First-principles data

| crystal | space group | system | method | remark | result | observed |
|---|---|---|---|---|---|---|
| In₂Cu₃Ag₃ | Pm, monoclinic | - | GGA-PBE | - | DOS near E_F (about ±0.2 eV) 0.301 states/eV per atom | - |
| ordered Sn₀.₅Ge₀.₅Bi₂Te₄ | - | 2D sheet | DFT-LDA | - | directionally averaged hole effective mass (harmonic mean) 0.563 m0 | - |
| ordered Mg₀.₇₅Zn₀.₂₅O | C2/m, monoclinic | -1.2% biaxial strain in the (001) plane | vdW-DF-C09 | - | CBM effective mass 0.31 m0 | - |
| In4AlGa3N7P | Pm | +1.5% biaxial strain in the (001) plane | GFN1-xTB (tight binding) | - | E_strain 2.625 meV atom⁻¹; mean in-plane normal stress in the tension-positive convention 1.759 GPa | - |
| Ni₂Mn₂N | Cmmm, orthorhombic | at 3 GPa | PW91 | - | total magnetic moment per atom 1.22 μ_B/atom | - |
| B1 PbTe | - | +1.6% biaxial strain in the (111) plane | DFT-LDA | - | lowest zone-center optical phonon frequency (negative if imaginary) 36.33 cm-1 | - |
| NbTa₂VO₈ | Cmmm, orthorhombic | -2% biaxial strain in the (010) plane | GGA-PBEsol | - | longest Ta bond length in the first coordination shell 2.059 Å; lattice strain perpendicular to the (010) planes 0.941 % | - |
| Li₂AuTi | P4/mmm, tetragonal | on the lattice of TiAuCu2 | GGA-PBE | - | DOS near E_F (about ±0.2 eV) 0.712 states/eV per atom; mean Fermi velocity ⟨v_F⟩ 2.751 10⁵ m/s; electron spin polarization in an energy window around E_F -1.82 %; maximum site-projected spin moment 0.868 Bohr magnetons | - |
| Be3Zn3S4Se2 | Cm | +1% uniaxial strain along [001] | GGA-PBE | - | longest S bond length in the first coordination shell 2.388 Å; mean strain normal to the load axis -0.258 % | - |
| Ni₂CoSi₆ | I4/mmm, tetragonal | - | GFN1-xTB (tight binding) | - | volume per atom 14.4 Å3/atom | - |
| Al4PAs3 | Amm2 | - | GGA-PBEsol | - | compression modulus 76 GPa | - |
| hcp Fe | - | +1.5% biaxial strain in the (0001) plane | optB88-vdW | - | lowest zone-center optical phonon frequency (negative if imaginary) 213.9 cm-1 | - |
| CrMoO₆ | Amm2, orthorhombic | -1.5% biaxial strain in the (001) plane | r²SCAN | - | directionally averaged hole effective mass (harmonic mean) 1.538 m0; E_strain 3.567 meV atom⁻¹; mean in-plane normal stress in the tension-positive convention -2.534 GPa | - |
| Ru₂TiWO₈ | P2/m, monoclinic | -0.75% uniaxial strain along [001] | r²SCAN | - | DOS near E_F (about ±0.4 eV) 0.523 states/eV per atom; E_strain 0.328 meV atom⁻¹; uniaxial normal stress (compression negative) -0.918 GPa | - |
| Co₄Rh | R3̄m, rhombohedral | +0.5% uniaxial strain along [0001] | GGA-PBEsol | - | mean strain normal to the load axis -0.109 % | - |
| hematite (Fe₂O₃) | - | +4.5% biaxial strain in the (0001) plane | r²SCAN | - | volume per atom 10.6 Å3/atom | unstrained Fe2O3 (R-3c): volume = 10.06 Å³/atom (diffraction) |
| ordered Sn₀.₂₅Si₀.₇₅ | P3m1, trigonal | +3.6% uniaxial strain along [1-100] | DFT-LDA | - | volume per atom 23.0 Å3/atom | - |
| rocksalt ZrN | Fm3̄m, cubic | +3% biaxial strain in the (110) plane | vdW-DF | - | DOS near E_F (about ±0.2 eV) 0.358 states/eV per atom; mean Fermi velocity ⟨v_F⟩ 9.363 10⁵ m/s; E_strain 29.70 meV atom⁻¹; mean in-plane normal stress in the tension-positive convention 12.09 GPa | - |
| VZrN₂ | P6̄m2, hexagonal | at 7.5 GPa | PET-OMat-S (machine-learned potential) | - | volume per atom 10.0 Å3/atom | - |
| Magnéli phase V₅O₉ | P1̄, triclinic | +1.6% biaxial strain in the (001) plane | GGA-PBEsol | - | longest V bond length in the first coordination shell 2.109 Å; lattice strain perpendicular to the (001) planes -1.269 % | - |
| Ga₃PAs₂ | Cm, monoclinic | +2% uniaxial strain along [010] | GGA-PBE | - | longest As bond length in the first coordination shell 2.521 Å; mean strain normal to the load axis -0.430 % | - |
| Au₄BaP₂ | R3̄m, rhombohedral | - | PET-OMAD-S (machine-learned potential) | - | ΔE_f -0.30 eV/atom | - |
| ordered Mg₀.₅Cd₀.₂₅Hg₀.₂₅Te | Cm, monoclinic | - | PET-OMat-S (machine-learned potential) | - | compression modulus 35 GPa | - |
| Ti2N | P-3m1 | - | SevenNet-0 (machine-learned potential) | without LO-TO splitting | highest phonon wavenumber at q = 0 (without LO–TO splitting) 437 cm-1 | - |
| Pt₂FeMo | Pmmm, orthorhombic | - | WC | - | calculated band gap 0.00 eV | - |
| Cd2Nb | Fddd | - | PET-OMat-S (machine-learned potential) | without LO-TO splitting | highest phonon wavenumber at q = 0 (without LO–TO splitting) 198 cm-1 | - |
| PbSn₆Si₃ | Cm, monoclinic | -1.5% uniaxial strain along [100] | r2SCAN+D3(BJ) | - | calculated band gap 0.00 eV | - |
| Al₃Cu | Pm3̄m, cubic | - | GGA-PBEsol | - | DOS near E_F (about ±0.2 eV) 0.359 states/eV per atom; mean Fermi velocity ⟨v_F⟩ 12.13 10⁵ m/s; arithmetic mean of the Voigt and Reuss shear moduli 39.13 GPa; Hill Young's modulus E_H 103.9 GPa; second-order elastic constant C11 177.0 GPa; second-order elastic constant C12 62.39 GPa | - |
| TiW | Pm-3m | +2.4% uniaxial strain along [111], other dimensions held | SevenNet-0 (machine-learned potential) | - | E_strain 6.582 meV atom⁻¹; uniaxial normal stress (compression negative) 5.029 GPa | - |
| Ge3Si | P3m1 | - | GGA-PBE | - | lattice parameter a 4.012 Å; lattice constant c 13.17 Å; density 4.450 g/cm³; mean nearest-neighbour (NN) spacing 2.451 Å | - |
| GeF2 | Pnma | -1.5% biaxial strain in the (001) plane | PBE+D3(BJ) | - | E_strain 1.316 meV atom⁻¹; mean in-plane normal stress in the tension-positive convention -0.656 GPa | - |
| TlH₂F | P4/mmm, tetragonal | - | GGA-PBE | - | ΔE_f -0.27 eV/atom | - |